Computed values

Crystal & Space group & Case & lab value & Functional & Volume per atom [Å³/atom] \\
\hline
Ga₃Ag₄Y₂Si & Amm2 & - & - & PBEsol & 18.7 \\
Ti2N2O & I4/mmm & - & - & r2SCAN & 14.1 \\
Zn₂HgCdS₄ & P3m1 & - & - & Stillinger-Weber (force field) & 22.2 \\
3R-WS2 & R3m & at 2 GPa & WS2 (R3m) at ambient pressure: volume 17.74 Å³/atom (diffraction) & rev-vdW-DF2 & 17.3 \\
In₂SrBa₂P₄ & C2/m & - & - & PBE0 & 28.2 \\
In₂Cu₂Co & P3m1 & at 16 gigapascals & - & r2SCAN+rVV10 & 14.4 \\
MoV & Pm-3m & - & - & HSE06 & 14.1 \\
SnAgCuY₂ & Amm2 & - & - & HSE06 & 22.7 \\
Ga₂PN & P4/mmm & under biaxial strain of -2.4% in the (001) plane & - & HSE06 & 12.8 \\
AlHgSI & P3m1 & - & - & vdW-DF3-opt2 & 29.4 \\
Zn₂BeTe₃ & P3m1 & - & - & LDA & 25.0 \\
AuCs₄I₂Cl & P2/m & - & - & r2SCAN & 51.8 \\
PbInTlBr₂I₂ & Cm & - & - & PBEsol & 37.0 \\
Zn₂LiNaCs₂Se₄ & C222 & - & - & optB88-vdW & 27.8 \\
Al₂ZnSe₄ & P4̄2m & uniaxial [110] strain of -0.75% & unstrained Al2ZnSe4 (I-4): volume 23.58 Å³/atom (diffraction) & SevenNet-l3i5 (machine-learned potential) & 24.5 \\
AlN & P42/mnm & -1.5% uniaxial strain along [110] & unstrained AlN (P63mc): volume 10.43 Å³/atom (diffraction) & PBEsol & 10.8 \\